First-principles data

| compound | space group | case | theory | remark | result | measured |
|---|---|---|---|---|---|---|
| CdZn3Se3Te | P3m1 | -0.75% uniaxial strain along [11-20] | WC | - | computed E<sub>g</sub> 0.0 eV | - |
| KNaAsH | P3m1 | - | PET-OMat-S (machine-learned potential) | - | atomic volume 26 Å³/atom | - |
| Cd<sub>2</sub>Si<sub>2</sub>PSb<sub>3</sub> | C2 | - | HISS+SOC | - | m<sub>h</sub>* (harmonic average over directions) 0.159 m₀; Γ-point frequency of the computational cell's topmost phonon branch 459.2 1/cm | - |
| MgAgAlTe3 | Cm | - | GGA-PBEsol | - | elastic Debye temperature θ<sub>D</sub> 180.9 K | - |
| TaBiV<sub>2</sub>O<sub>10</sub> | Amm2 | - | HSE | - | computed minimum direct band gap 2.492 eV | - |
| Pt<sub>3</sub>Pd<sub>3</sub>Ag<sub>3</sub>In<sub>2</sub>Ga | Cmm2 | - | PET-MAD-S 1.6 (machine-learned potential) | - | bulk elastic modulus 131 GPa | - |
| GaInNAs | Pmn2<sub>1</sub> | - | GGA-PBEsol | - | polycrystalline P-wave velocity 5.049 km/s; polycrystalline transverse sound velocity 2.744 km/s; elastic Debye temperature θ<sub>D</sub> 343.9 K | - |
| InAl<sub>2</sub>As<sub>3</sub> | Imm2 | - | DFT-LDA | - | m<sub>h</sub>* (harmonic average over directions) 0.173 m₀ | - |
| Nd2PtCu | Amm2 | - | PET-OMat-S (machine-learned potential) | - | modulus of rigidity (Hill average) 21.06 GPa; Hill Young's modulus E<sub>H</sub> 57.58 GPa; Poisson's ratio (Voigt–Reuss–Hill average) 0.367; polycrystalline P-wave velocity 3.269 km/s; polycrystalline transverse sound velocity 1.498 km/s; elastic Debye temperature θ<sub>D</sub> 173.8 K | - |
| barium disilicide | P6<sub>3</sub>/mmc | - | r2SCAN-L | - | D(E) averaged from about 0.4 eV below to about 0.4 eV above E<sub>F</sub> 0.278 states/eV per atom | - |
| barium zirconate | I4/mcm | - | GGA-PBEsol | - | ΔH<sub>f</sub> -3.4 eV atom⁻¹ | BaZrO3 (cubic perovskite, Pm-3m): formation enthalpy = -1779 kJ/mol (powder, 298.15 K, bomb calorimetry) |
| SnGe<sub>7</sub> | I-42m | - | GFN1-xTB (tight binding) | - | atomic volume 25 Å³/atom | - |
| Li2TlCl3 | Immm | - | optB86b-vdW | - | atomic volume 22 Å³/atom | - |
| barium | Im-3m | - | r2SCAN+D3(BJ)-ATM | - | atomic volume 63 Å³/atom | volume = 62.50 Å³/atom (5 K, diffraction) |
| Ba<sub>3</sub>Bi<sub>2</sub> | P-3m1 | - | GGA-PBEsol | - | atomic volume 45 Å³/atom | - |
| lutetium hafnate | C2/m | - | HSE | - | computed minimum direct band gap 5.992 eV | - |
| Al<sub>5</sub>N<sub>2</sub>P<sub>3</sub> | R3m | -2.4% uniaxial strain along [11-20] | PET-OMAD-S (machine-learned potential) | - | strain energy per atom 3.289 meV per atom; applied uniaxial stress (σ > 0 for tension) -2.787 GPa | - |
| Ga<sub>2</sub>AlP<sub>2</sub>As | P-3m1 | - | r²SCAN | - | lowest q = 0 optical phonon frequency ν<sub>opt</sub> (minus sign if imaginary) 44.92 1/cm | - |
| In<sub>2</sub>Al<sub>5</sub>P<sub>3</sub>Bi<sub>4</sub> | R3m | - | vdW-DF3-opt2 | doubtful: it includes the strain energy of another functional's geometry | ΔH<sub>f</sub> -0.1 eV atom⁻¹ | - |
| Al3N2P | Imm2 | -1.6% biaxial strain in the (001) plane | GGA-PBEsol | - | lowest q = 0 optical phonon frequency ν<sub>opt</sub> (minus sign if imaginary) 170.7 1/cm | - |
| Mg<sub>2</sub>CdZnTe<sub>2</sub>Se<sub>2</sub> | Pmm2 | - | HSE | - | computed minimum direct band gap 2.163 eV | - |
| W4GaGeC2 | P-6m2 | - | r²SCAN | - | D(E) averaged from about 0.2 eV below to about 0.2 eV above E<sub>F</sub> 0.442 states/eV per atom | - |
| InAl<sub>3</sub>Se<sub>4</sub> | P6<sub>3</sub>mc | - | DFT-LDA | - | atomic volume 25 Å³/atom | - |
| BiAlO<sub>3</sub> | R-3 | - | rVV10 | - | lowest q = 0 optical phonon frequency ν<sub>opt</sub> (minus sign if imaginary) 105.9 1/cm | - |